First-principles data

DFT-PBE gives Ba2ZrTiO6 [Amm2] a mean electron mass of 0.71 m_e. DFT-PBEsol gives ScN [P63/mmc] (relaxed from the NiAs structure type) a volume of 11.6 Å³/atom. Measurements on ScN (Fm-3m) find a volume of 10.94 Å³/atom (diffraction). Stillinger-Weber (force field) predicts that ordered Cd0.5Zn0.5S0.5Se0.5 [R3m] has a volume of 23.8 Å³/atom. DFT-PBE gives NaBaTiBiO6 [F-43m] (under an applied pressure of 12 GPa) a lattice constant a of 7.981 Å, a density of 6.704 g/cm³ and a mean distance to the nearest neighbour of 2.121 Å. PBE+U gives YW2VO8 [P2/c] a largest spin moment on one atom of 1.970 μB. DFT-PBE predicts that Ru2Co2NiSi10 [R3m] has a density of states within about 0.4 eV of the Fermi level of 0.353 states/eV per atom. DFT-PBEsol predicts that In2Cu [Fm-3m] has a lowest optical phonon at the zone centre (negative if imaginary) of 124.8 cm⁻¹. EAM (force field) predicts that CoAg [P-3m1] (remark: without LO-TO splitting) has a top optical phonon of 279 cm-1. DFT-r2SCAN predicts that WPCl [P-6m2] has a density of states within about 0.2 eV of the Fermi level of 0.619 states/eV per atom. DFT-r2SCAN gives ordered Ta0.4Nb0.6N [P-6m2] (remark: doubtful) a density of states within about 0.2 eV of the Fermi level of 0.052 states/eV per atom. vdW-DF predicts that B8 BaO has a theoretical smallest direct gap of 2.646 eV. In the lab, BaO (NaCl type, Fm-3m) shows a smallest direct gap of 3.98 eV (single crystal, 2 K, direct gap at X point). DFT (LDA) predicts that GeSc4Te7 [P-3m1] has a hole mass (harmonic mean over directions) of 0.344 m_e. SevenNet-l3i5 (machine-learned potential) gives ordered In0.5GaAl0.5O3 [Cm] a volume of 11.6 Å³/atom. HSE06@PBE gives RbGeI3 [Pm-3m] (at 1.5 GPa) a theoretical band gap of 0.85 eV. DFT-PBEsol predicts that cubic perovskite SrNbO3 [Pm-3m] (-2.25% biaxial strain in the (110) plane, other dimensions held) has a density of states within about 0.2 eV of the Fermi level of 0.219 states/eV per atom, an energy relative to the unstrained cell of 19.16 meV/atom and a mean in-plane stress, positive in tension of -10.91 GPa. rev-vdW-DF2 gives ordered GeSe0.75Te0.25 [Pm] (under biaxial strain of -3.6% in the (001) plane) an energy relative to the unstrained cell of 20.95 meV/atom and a mean in-plane stress, positive in tension of -3.954 GPa. DFT-PBE predicts that ScLuTa2O8 [P2] has a density of 7.979 g/cm³, a mean distance to the nearest neighbour of 1.976 Å, a lattice constant a of 4.919 Å, a lattice constant b of 5.776 Å, a lattice constant c of 5.203 Å and a β of the conventional cell of 92.14 °. DFT-PBE predicts that NiAg2Hg [C2/m] (-1.6% biaxial strain in the (100) plane) has a longest distance from Hg to its first shell of neighbours of 3.105 Å. SevenNet-0 (machine-learned potential) gives SnGeSiO6 [Cc] (remark: without LO-TO splitting) a top optical phonon of 1042 cm-1. DFT-PBE predicts that ordered Sn0.5Ge0.5O2 [Cmmm] has a volume of 11.5 Å³/atom. DFT-PBE predicts that InHgO [Cmme] has a density of states within about 0.4 eV of the Fermi level of 0.349 states/eV per atom. DFT-PBEsol gives MnCo4Ni3 [P-4m2] (under biaxial strain of -1.5% in the (100) plane) a volume of 10.5 Å³/atom. DFT-PBEsol gives In5P2As3 [R3m] (-0.75% biaxial strain in the (11-20) plane) a volume of 26.8 Å³/atom. PBE+D3(BJ) gives ordered Cd0.5Hg0.5Br2 [P-4m2] (under biaxial strain of +1% in the (001) plane) a strain normal to the (001) plane of -1.643 %. DFT-r2SCAN gives ScNbGe2Te2 [P4mm] (remark: doubtful: it includes the strain energy of another functional's geometry) an energy of formation of -0.62 eV/atom. DFT-r2SCAN predicts that Hf2Ni3Si4 [Cmce] (under biaxial strain of +1% in the (001) plane) has a longest distance from Ni to its first shell of neighbours of 2.823 Å and a strain normal to the (001) plane of -0.669 %. DFT (LDA) gives CoNiGeSi [Pmn21] a volume of 12.0 Å³/atom. PET-OMat-S (machine-learned potential) gives CaCO3 [Pnma] (under biaxial strain of -1.6% in the (001) plane) a volume of 12.8 Å³/atom. Measurements on unstrained CaCO3 (Pnma) find a volume of 12.53 Å³/atom (diffraction). GW (G₀W₀@PBE) gives In2GaAlAs4 [Cm] a theoretical smallest direct gap of 0.960 eV. SevenNet-0 (machine-learned potential) predicts that Ba2TiPbO6 [P4/mmm] (under an applied pressure of 2.5 GPa) has a volume of 14.5 Å³/atom. AM05 predicts that WMoP2As2 [Cm] has a density of states within about 0.2 eV of the Fermi level of 0.184 states/eV per atom. RPBE predicts that Pb3S2Te [Cmmm] (remark: doubtful: it includes the strain energy of another functional's geometry) has an energy relative to the I4/mmm order of 5.749 meV/atom.